At the PET-OMat-S (machine-learned potential) level, Nb (Im-3m) shows a cell volume per atom of 18.3 Å³/atom. In the lab, it shows a volume of 18.07 Å³/atom (diffraction). At the PBE level, In2GaAlAs4 (Pmm2) (on the lattice of In2GaAlSb4) (remark: without LO-TO splitting) shows a highest-frequency Γ mode without LO–TO splitting of 247 1/cm. At the HSE06 level, Cu2ZnGeTe4 (I-42m) shows a calculated VBM–CBM gap of 0.34 eV. According to PW91, a 2D slab of gallium sulfide GaS (ε = +1.6% along the shortest lattice translation, zero transverse strain) has a strain energy per atom of 1.570 meV/atom and a σ2D (uniaxial, tensile positive) of 1.187 N/m. At the PBE level, LuY2Ni3Sb3 (P3m1) (+1% uniaxial strain along [11-20]) shows an average transverse strain of -0.249 %. According to PBEsol+U, rhodochrosite (MnCO3) (AFM, alternating (10-10) planes) has a largest local spin magnetic moment μ_spin of 4.647 μ_B. Experimentally, MnCO3 (calcite, R-3c) has an ordered moment of 5 μB (for Mn). At the PBEsol level, GeSi3O8 (P3) (-1.5% (0001) biaxial strain) shows an electron effective mass of 1.38 m_e. According to PET-OMat-S (machine-learned potential), RuCoNiAl6 (Imm2) has a bulk modulus K of 116 GPa.